* Bi₄AsO₄Br in No. 12, at 1 GPa: GGA-PBE volume 19.6 Å³/atom
* CsCl-type CoGa: r2SCAN meta-GGA (remark: without LO-TO splitting) highest zone-center phonon frequency 245 cm-1
* Ga₃AlP₄ in No. 156, on the lattice of Ga3AlAs4: GGA-PBE mean distance to the nearest neighbour 2.482 Å, mean distance from the P site to its 4 nearest neighbours 2.487 Å
* HfMo₂N₃ in No. 187, -1.2% biaxial strain in the (0001) plane: GGA-PBEsol volume 10.2 Å³/atom
* HfCoNi₂Si₄ in No. 6, +0.8% uniaxial strain along [100]: GGA-PBE volume 13.8 Å³/atom
* GaIn₃Sb₄ in No. 38: r2SCAN meta-GGA lowest optical phonon at the zone centre (negative if imaginary) 33.32 cm⁻¹
* AlFe3O6 in R3: GGA-PBEsol volume 9.4 Å³/atom
* Zn₂NBr in No. 62, +2.4% biaxial strain in the (100) plane: MACE-MPA-0+D3(BJ) (machine-learned potential) volume 18.6 Å³/atom
* sodium indate in No. 166, +2% uniaxial strain along [11-20]: RPBE computed band gap 2.15 eV; vs lab value: unstrained NaInO2 (R-3m): band gap 3.9 eV (powder)
* nickel(II) sulfide in No. 194: GGA-PBEsol volume 14.8 Å³/atom; vs lab value: NiS (R3m): volume 13.96 Å³/atom (diffraction)
* B1 rubidium chloride, at 1.5 GPa: MS2 volume 33.5 Å³/atom; vs lab value: RbCl (Fm-3m) at ambient pressure: volume 35.63 Å³/atom (diffraction)
* Ca2MgMoO6 in I4/m: GGA-PBE lowest optical phonon at the zone centre (negative if imaginary) -127.3 cm⁻¹, mean electronic relative permittivity 4.972, long-wavelength refractive index (mean over directions) 2.230, birefringence (extraordinary less ordinary index) 0.007
* ZrHf3Si8 in Cm: SevenNet-l3i5 (machine-learned potential) lowest optical phonon at the zone centre (negative if imaginary) 88.31 cm⁻¹
* Rb₂Cr₄O₇ in No. 8: r2SCAN meta-GGA computed gap between filled and empty bands at the mesh's k-points, which can be wider than the band gap (0 if under 0.1 eV) 0.40 eV
* zinc-blende GaAs in F-43m, +1% biaxial strain in the (001) plane: SevenNet-0 (machine-learned potential) lowest optical phonon at the zone centre (negative if imaginary) 214.4 cm⁻¹
* TiWN₂ in No. 166: MACE-MPA-0 (machine-learned potential) volume 9.9 Å³/atom
* scheelite-type potassium perruthenate: GGA-PBEsol net magnetic moment 0.17 μB/atom
* cubic perovskite lanthanum aluminate, +3% biaxial strain in the (111) plane: PBE+D3(BJ) mean electron effective mass 0.60 m_e
* tetragonal PbTiO3 in P4mm: GW (G0W0@LDA) computed band gap 3.53 eV
* HfZrO4 in Pban, +2% biaxial strain in the (100) plane, other dimensions held: GGA-PBE computed band gap 4.26 eV
* Ni₈SiGe₇ in No. 6, +0.8% biaxial strain in the (001) plane: SevenNet-0 (machine-learned potential) energy relative to the unstrained cell 0.612 meV/atom, mean in-plane stress, positive in tension 0.938 GPa
* Al₈AsP₃Sb₄ in No. 160, +3% uniaxial strain along [11-20]: GGA-PBEsol mean transverse strain -0.781 %
* NaNbSe₂ in No. 194, +1.2% biaxial strain in the (0001) plane: MACE-MPA-0 (machine-learned potential) lowest optical phonon at the zone centre (negative if imaginary) 32.80 cm⁻¹
* TaNBr in P-3m1, +3% biaxial strain in the (0001) plane: PBE+D3(BJ) strain normal to the (0001) plane -1.751 %